According to r²SCAN, ordered Ga0.25Al0.75As0.75Sb0.25 in P3m1 (+2.4% (0001) biaxial strain) has a volume of 25.4 Å³/atom.
According to r2SCAN+SOC, ordered Sn0.2Si0.8C in Imm2 has a volume of 11.3 Å³/atom.
According to PBEsol+D3(BJ), Bi3SbSe2Te4 in Pm has a volume of 29.6 Å³/atom.
According to r2SCAN+D3(BJ)-ATM, CaFe2O4-type In2SrO4 has a volume of 13.2 Å³/atom. As measured, In2SrO4 (Pnma) has a volume of 13.10 Å³/atom (diffraction).
At the HSE level, ordered BeS0.5Se0.5 in P-4m2 shows a volume of 15.6 Å³/atom.
At the r2SCAN+rVV10 level, delta′-NbN ([0001] axis strained uniaxially by -1.6%) shows a volume of 10.5 Å³/atom. Measurements on unstrained NbN (P63/mmc) find a volume of 10.55 Å³/atom (diffraction).
At the r2SCAN+D3(BJ)-ATM+SOC level, TaW2Nb in Immm shows a volume of 16.6 Å³/atom.
At the r²SCAN level, AuK5P2 in R-3m shows a volume of 30.0 Å³/atom. When AuK5P2 (P63/mmc) is measured, the volume is 32.18 Å³/atom (diffraction).
At the GGA-PBEsol level, In3S2 in R-3m shows a volume of 23.8 Å³/atom.
At the MS0 level, BaPdSiGe2 in I4mm (+3% biaxial strain in the (100) plane) shows a volume of 21.4 Å³/atom.
At the SevenNet-0 (machine-learned potential) level, Nb2SrO6 in C2/m shows a volume of 15.4 Å³/atom. In the lab, Nb2SrO6 (P21/c) shows a volume of 13.18 Å³/atom (diffraction).
At the PET-MAD-S 1.6 (machine-learned potential) level, InGa4P3As2 in I-4m2 shows a volume of 22.2 Å³/atom.